| Compound | Space group | System | lab value | Theory | Remark | Result |
|---|---|---|---|---|---|---|
| tetragonal YC₂ | I4/mmm | sulfur incorporated on the carbon sublattice, 6.25% S substitution | - | r2SCAN meta-GGA | - | length of lattice vector a 3.689 angstrom; cell length c 6.291 angstrom; average distance from the impurity site to its closest neighbour 1.711 angstrom; relative change in volume per atom 2.473 % |
| trigonal Al₄In₂P₃As₃ | P3m1 | germanium incorporated on the indium sublattice (next to 3 As and 1 P), sublattice concentration 1/8 | - | r2SCAN meta-GGA | - | length of lattice vector a 4.018 angstrom; cell length c 19.96 angstrom; avg. dopant–NN distance (4 neighbors) 2.489 angstrom; relative change in volume per atom -0.561 % |
| MnFe2Si | Fm-3m | Co substituting for Fe, 1 in 16 | - | DFT (PBEsol) | - | length of lattice vector a 5.522 angstrom; avg. dopant–NN distance (8 neighbors) 2.388 angstrom; relative change in volume per atom 0.108 % |
| Mg5ZnIn2 | C2/m | - | - | r2SCAN meta-GGA | - | length of lattice vector a 6.256 angstrom; cell parameter along the b axis 6.260 angstrom; cell length c 9.261 angstrom |
| monoclinic AlGa₃Cu₄O₈ | P2/m | indium incorporated on the gallium sublattice (site 2 of 3), sublattice concentration 1/6 | - | r2SCAN meta-GGA | - | length of lattice vector a 5.181 angstrom; cell parameter along the b axis 2.978 angstrom; cell length c 11.40 angstrom; avg. dopant–NN distance (6 neighbors) 2.116 angstrom; relative change in volume per atom 3.289 % |
| stannite-type HgCu₂GeS₄ | - | platinum incorporated on the mercury sublattice, sublattice concentration 1/4 | - | r2SCAN meta-GGA | - | length of lattice vector a 5.517 angstrom; cell length c 10.27 angstrom; avg. dopant–NN distance (4 neighbors) 2.358 angstrom; relative change in volume per atom -1.849 % |
| orthorhombic CuLaCaSSe₂ | Cmcm | bismuth incorporated on the calcium sublattice, sublattice concentration 1/6 | - | r2SCAN meta-GGA | - | length of lattice vector a 4.078 angstrom; cell parameter along the b axis 13.01 angstrom; cell length c 10.95 angstrom; avg. dopant–NN distance (6 neighbors) 3.011 angstrom; relative change in volume per atom 0.805 % |
| 2H-NbS₂ | - | scandium incorporated on the niobium sublattice, 12.5% Sc substitution | - | r2SCAN+D3(BJ) | - | length of lattice vector a 3.362 angstrom; cell length c 11.95 angstrom; avg. dopant–NN distance (6 neighbors) 2.539 angstrom; relative change in volume per atom 1.775 % |
| C15 Cr₂Nb | - | magnesium incorporated on the niobium sublattice, sublattice concentration 1/8 | - | r2SCAN meta-GGA | - | length of lattice vector a 6.905 angstrom; avg. dopant–NN distance (16 neighbors) 2.879 angstrom; relative change in volume per atom -0.363 % |
| monoclinic ZnN₆ | C2 | gold incorporated on the zinc sublattice, 25% Au substitution | - | HSE06 hybrid DFT | - | length of lattice vector a 10.62 angstrom; cell parameter along the b axis 6.210 angstrom; cell length c 7.808 angstrom; avg. dopant–NN distance (4 neighbors) 2.190 angstrom; relative change in volume per atom 2.646 % |
| monoclinic TiCoScSi₂ | C2/m | - | - | r2SCAN meta-GGA | - | length of lattice vector a 9.522 angstrom; cell parameter along the b axis 3.885 angstrom; cell length c 9.178 angstrom |
| rhombohedral Ta₂TiCr₂C₅ | R3m | - | - | r2SCAN meta-GGA | not the ground state | length of lattice vector a 3.102 angstrom; cell length c 36.56 angstrom |
| tetragonal Al₂Mg₆Ba | P4/mmm | - | - | r2SCAN meta-GGA | - | length of lattice vector a 4.822 angstrom; cell length c 9.739 angstrom |
| tetragonal GaIrMn₂ | P4/mmm | - | - | DFT (PBEsol) | not the ground state | length of lattice vector a 3.660 angstrom; cell length c 3.828 angstrom |
| rhombohedral MgSr₅ | R32 | - | - | DFT (PBEsol) | - | length of lattice vector a 6.983 angstrom; cell length c 19.77 angstrom; ρ 2.759 g/cm3; mean nearest-neighbour (NN) spacing 3.997 angstrom; closest atom–atom distance 3.967 angstrom |
| TlSe-type InTlTe₂ | - | - | a = 8.494 Å | DFT (PBEsol) | - | length of lattice vector a 8.377 angstrom; cell length c 7.110 angstrom; ρ 7.647 g/cm3; mean nearest-neighbour (NN) spacing 3.001 angstrom; closest atom–atom distance 2.821 angstrom |
| Sc2In3AlN6 | P2/m | O substituting for N (next to 2 Al, 3 In and 1 Sc), 1 in 12 | - | r2SCAN meta-GGA | - | length of lattice vector a 5.568 angstrom; cell parameter along the b axis 3.208 angstrom; cell length c 7.873 angstrom; avg. dopant–NN distance (6 neighbors) 2.318 angstrom; relative change in volume per atom 1.258 % |
| orthorhombic Mo₄V₃Ta | Pmmm | tungsten incorporated on the vanadium sublattice (site 1 of 2), sublattice concentration 1/12 | - | r2SCAN meta-GGA | - | length of lattice vector a 3.111 angstrom; cell parameter along the b axis 4.408 angstrom; cell length c 8.763 angstrom; avg. dopant–NN distance (8 neighbors) 2.679 angstrom; relative change in volume per atom 0.685 % |
| orthorhombic AlCr | Imma | - | - | r2SCAN meta-GGA | - | length of lattice vector a 3.036 angstrom; cell parameter along the b axis 4.177 angstrom; cell length c 8.172 angstrom |
| monoclinic Ag₂CO₃ | - | iridium incorporated on the silver sublattice, sublattice concentration 1/12 | - | r2SCAN meta-GGA | - | length of lattice vector a 3.188 angstrom; cell parameter along the b axis 9.717 angstrom; cell length c 5.001 angstrom; avg. dopant–NN distance (3 neighbors) 2.073 angstrom; relative change in volume per atom 1.647 % |
| Ge7Si3C6 | Cm | P substituting for C (site 1 of 6), 8.33% P | - | r2SCAN meta-GGA | - | length of lattice vector a 15.35 angstrom; cell parameter along the b axis 3.381 angstrom; cell length c 11.11 angstrom; avg. dopant–NN distance (4 neighbors) 2.383 angstrom; relative change in volume per atom 4.104 % |
| tetragonal ZnHg₂Cd₂Te₅ | I-4m2 | arsenic incorporated on the tellurium sublattice (next to 4 Hg), 10% As substitution | - | r2SCAN meta-GGA | - | length of lattice vector a 4.492 angstrom; cell length c 32.78 angstrom; avg. dopant–NN distance (4 neighbors) 2.589 angstrom; relative change in volume per atom -2.547 % |
| Ir2Rh | Immm | - | - | r2SCAN meta-GGA | - | length of lattice vector a 2.708 angstrom; cell parameter along the b axis 3.829 angstrom; cell length c 8.113 angstrom; ρ 19.24 g/cm3; mean nearest-neighbour (NN) spacing 2.692 angstrom; closest atom–atom distance 2.692 angstrom |
| rhombohedral PtTe | R-3m | - | a = 3.963, c = 19.98 Å (diffraction) | r2SCAN+D3(BJ) | - | length of lattice vector a 3.963 angstrom; cell length c 20.10 angstrom |